Formula & Space group & Case & Theory & Remark & Result & expt. \\
\hline
Mn$_{2}$NCl & P3m1 & spins alternating (11-20) planes & PBEsol & - & density ρ 4.907 g/cm3; mean distance to the closest neighbouring atom 1.992 Å & - \\
TaNbMo$_{2}$Co$_{8}$ & P3m1 & +1% uniaxial strain along [1-100] & PBEsol & - & a-axis lattice constant 4.687 Å; lattice constant c 7.590 Å; density ρ 10.85 g/cm3; mean distance to the closest neighbouring atom 2.431 Å; shortest Mo–X distance (X in the first shell) 2.666 Å; longest center-to-vertex distance in the Mo coordination polyhedron 2.846 Å & - \\
PdIn$_{3}$ & Immm & - & MACE-MPA-0 (machine-learned potential) & without LO-TO splitting & highest phonon wavenumber at q = 0 (without LO–TO splitting) 171 cm^-1 & - \\
Fe$_{3}$Ni$_{3}$Cd$_{2}$C$_{2}$ & P4mm & - & PBE & doubtful & magnetic moment per atom 0.52 Bohr magnetons per atom & - \\
Ta$_{2}$Nb$_{3}$N$_{5}$ & Cm & -2% biaxial strain in the (001) plane & PBE & - & longest center-to-vertex distance in the Nb coordination polyhedron 2.265 Å; strain along the (001) plane normal 1.272 % & - \\
strontium hexaboride (SrB$_{6}$) & Pm$\bar{3}$m & -2.4% uniaxial strain along [110], other dimensions held & vdW-DF-C09 & without LO-TO splitting & highest phonon wavenumber at q = 0 (without LO–TO splitting) 1296 cm^-1 & - \\
δ-AuSn & - & - & PET-MAD-S 1.6 (machine-learned potential) & - & mean atomic volume 23.0 A^3/atom & volume 22.35 Å³/atom (diffraction) \\
Sn$_{2}$STe & - & sheet, +4% biaxial strain in its plane & PBE & - & mean distance to the closest neighbouring atom 2.709 Å; geometric thickness (center to center of the outermost atoms) 2.873 Å; shortest Sn–X distance (X in the first shell) 2.545 Å; longest center-to-vertex distance in the Sn coordination polyhedron 3.231 Å & - \\
InGaO$_{3}$ & I4/mcm & - & PBE+D3(BJ) & - & computed band gap 0.43 eV & InGaO3 (β-Ga2O3 type, C2/m): band gap 3.3 eV (approximate) \\
Sr$_{3}$HfZr$_{2}$O$_{9}$ & Cmmm & - & HSE06@PBE & - & computed min. direct gap 5.668 eV & - \\
MoCu5 & R-3c & - & PBE & - & average DOS within approximately ±0.4 eV of the Fermi level 0.760 states/eV per atom & - \\
Sr2TiSnO6 & I4/m & - & MACE-MPA-0 (machine-learned potential) & - & mean atomic volume 12.9 A^3/atom & - \\
Rb$_{2}$CdHfTe$_{4}$ & P$\bar{6}$m2 & - & LDA & - & computed band gap 0.00 eV & - \\
W$_{2}$MoCo & Fm$\bar{3}$m & +1.6% uniaxial strain along [111] & PBEsol & - & magnetic moment per atom 0.36 Bohr magnetons per atom & - \\
Li$_{2}$PbNb$_{2}$O$_{7}$ & I4/mmm & - & PBE & - & mean atomic volume 12.4 A^3/atom & - \\
Ga$_{4}$Al$_{3}$P$_{7}$ & R3m & +2% biaxial strain in the (0001) plane & PBE & - & computed min. direct gap 1.333 eV & - \\
In2NiAg & F-43m & - & PBEsol & - & average DOS within approximately ±0.2 eV of the Fermi level 0.391 states/eV per atom; mean carrier speed at the Fermi energy 6.808 10⁵ m/s & - \\
MgCd2SeTe2 & P3m1 & -2.4% uniaxial strain along [1-100] & PBEsol & without LO-TO splitting & highest phonon wavenumber at q = 0 (without LO–TO splitting) 248 cm^-1 & - \\
Gd$_{2}$SiMoO$_{8}$ & I$\bar{4}$ & -1.5% biaxial strain in the (001) plane & PBEsol & - & magnetic moment per atom 1.17 Bohr magnetons per atom & - \\
fcc silver & - & - & r²SCAN & - & mean carrier speed at the Fermi energy 14.66 10⁵ m/s; T$_{m}$ 1000 K & melting point 960 °C (99.9% Ag) \\
Ta2Nb2WC5 & R-3m & - & PET-MAD-S 1.6 (machine-learned potential) & without LO-TO splitting & highest phonon wavenumber at q = 0 (without LO–TO splitting) 627 cm^-1 & - \\
Sn$_{3}$GeO$_{8}$ & C2/m & - & PBEsol & - & shortest Sn–X distance (X in the first shell) 2.027 Å; longest center-to-vertex distance in the Sn coordination polyhedron 2.089 Å & - \\
ScGa$_{2}$N$_{3}$ & Cm & - & PET-MAD-S 1.6 (machine-learned potential) & - & mean atomic volume 12.4 A^3/atom & - \\
SiO2 & P6322 & +0.75% biaxial strain in the (11-20) plane & Tersoff (force field) & - & total energy per atom referenced to zero strain -1.370 meV per atom; direction-averaged in-plane stress σ$_{ip}$ (positive for tension) 1.752 GPa & - \\
GaS & R3m & - & PET-OMAD-S (machine-learned potential) & doubtful: it includes the strain energy of another functional's geometry & formation enthalpy -0.66 eV/atom & GaS (P63/mmc): formation enthalpy -46.4 kcal/mol (298 K, combustion calorimetry) \\
fcc tin & - & -1.2% uniaxial strain along [111] & PBEsol & doubtful: the k-mesh, or the interpolation on it, may be too coarse & total energy per atom referenced to zero strain -0.582 meV per atom; σ$_{uniaxial}$ (tensile > 0) 0.523 GPa & - \\
SnCdO$_{2}$ & P4/nmm & - & rev-vdW-DF2 & - & mean atomic volume 16.4 A^3/atom & - \\
Pb$_{2}$FeNbO$_{6}$ & P4/mmm & +0.8% biaxial strain in the (001) plane & PBEsol & - & average DOS within approximately ±0.2 eV of the Fermi level 0.338 states/eV per atom; spin polarization P close to the Fermi level -48.35 %; highest spin moment of any atom 2.981 Bohr magnetons & unstrained PbFe0.5Nb0.5O3 (alloy, rhombohedral perovskite, R3): ordered moment 2.55 μB (polycrystal, for Fe, 4.2 K, neutron diffraction) \\
cadmoselite (cadmium selenide) & - & - & PBE+D3 & without LO-TO splitting & highest phonon wavenumber at q = 0 (without LO–TO splitting) 186 cm^-1 & - \\
tungsten (W) & Im$\bar{3}$m & - & LDA & - & density ρ 19.69 g/cm3; mean distance to the closest neighbouring atom 2.721 Å; a-axis lattice constant 3.142 Å; average W-site bond length (8 nearest neighbors) 2.721 Å & density 19.35 g/cm³ (cubic, 293 K), a = 3.165 Å (cubic, 293 K, asymmetric X-ray film method) \\
CaMg2Sb2 & P-3m1 & on the lattice of CaMg2Bi2 & PET-OMAD-S (machine-learned potential) & - & C$_{44}$ 23.06 GPa; Poisson's ratio ν$_{H}$ in the Hill approximation 0.204; aggregate compressional wave velocity V$_{P}$ 4.083 km/s; speed of sound (shear waves, polycrystal) 2.489 km/s; Debye temperature from elastic constants 265.0 K & unstrained CaMg2Sb2 (P-3m1): longitudinal speed of sound 4.33 km/s (polycrystal), transverse speed of sound 2.716 km/s (polycrystal) \\
TiVO$_{4}$ & Pmn2$_{1}$ & - & r²SCAN & doubtful: it includes the strain energy of another functional's geometry & formation enthalpy -2.95 eV/atom & - \\